- GeBi2S2Te2 (I-4m2), pressure: 8 GPa: GGA-PBE a-axis lattice constant 5.763 Å, c-axis length 10.57 Å, crystal density 7.662 g/cm^3, avg. NN distance r_NN 2.731 Å, shortest Bi–neighbor distance in the first coordination shell 2.740 Å, longest Bi bond length in the first coordination shell 3.166 Å
- BaCoF4 (Cmc21), +0.5% (001) biaxial strain: MACE-MPA-0 (machine-learned potential) mean atomic volume 16 Å3/atom [lab value: unstrained BaCoF4 (Cmc21): volume 15.02 Å³/atom (diffraction)]